First-principles data

[GGA-PBEsol] orthorhombic TaCoNi in Cmcm: volume = 12.6 Å³/atom
[SevenNet-0 (machine-learned potential)] Eu2PBr in R-3m, -1% uniaxial strain along [11-20]: volume = 29.5 Å³/atom; vs lab value: unstrained Eu2PBr (R-3m): volume = 30.39 Å³/atom (diffraction)
[r2SCAN+rVV10] orthorhombic CdGe2ZnO4 in Imm2: volume = 13.6 Å³/atom
[HSE] monoclinic RbLiH2Br2Cl2 in C2, C2-ordered, unlike-pair fraction 22%: volume = 26.7 Å³/atom
[r²SCAN] δ′-dititanium nitride, [001] axis strained uniaxially by +1.2%: volume = 12.7 Å³/atom; vs lab value: unstrained Ti2N (I41/amd): volume = 12.58 Å³/atom (diffraction)
[HSE] tetragonal Na2SiMoN4 in I-4: volume = 13.5 Å³/atom
[SevenNet-0 (machine-learned potential)] orthorhombic BaMg5Ga2 in Immm: volume = 25.6 Å³/atom
[GGA-PBEsol] H6VO3F3 in R3m (remark: doubtful): volume = 9.4 Å³/atom